First-principles data

compound, symmetry, system, functional, remark, result, measured
η2-AlCu, -, +1.2% uniaxial strain along [001], LDA, -, volume 13.3 Å³ per atom, unstrained AlCu (C2/m): volume = 14.03 Å³/atom (diffraction)
tetragonal BaTiO3, P4mm, +1% uniaxial strain along [100], LDA, -, volume 12.4 Å³ per atom, unstrained BaTiO3 (P4mm): volume = 12.86 Å³/atom (diffraction)
YSc4N5, "R-3m, No. 166", "+1% uniaxial strain along [0001], other dimensions held", PBEsol, -, "energy relative to the unstrained cell 1.401 meV/atom; uniaxial stress, positive in tension 4.086 GPa", -
LaAl2P, "P6222, No. 180", -, revTPSS, -, density of states within about 0.4 eV of the Fermi level 0.573 states/eV per atom, -
TiW2MoS8, "P3m1, No. 156", -1.5% uniaxial strain along [11-20], PBE+D3(BJ), "doubtful: the average over energy may be far from the value at the Fermi level itself, and can even change the other way", density of states within about 0.4 eV of the Fermi level 0.135 states/eV per atom, -
MgCdZn4O6, "P2/m, No. 10", -0.8% biaxial strain in the (001) plane, revPBE, -, theoretical band gap 0.82 eV, -
Cu2O, "Pn-3m, No. 224", "+2% uniaxial strain along [110], other dimensions held", PBEsol, -, "hole mass (harmonic mean over directions) 0.384 m_e; uniaxial stress, positive in tension 2.653 GPa", unstrained Cu2O (Pn-3m): hole mass = 0.58 m_e (cyclotron resonance)
open-framework Si (Si24), -, -, spline MEAM (force field), -, transverse speed of sound in a polycrystal 4.626 km/s; elastic Debye temperature 558.2 K, "Si (Fd-3m): Debye temperature = 625 K (approximate value); Si (cubic, Fd-3m): transverse speed of sound = 5.3 km/s"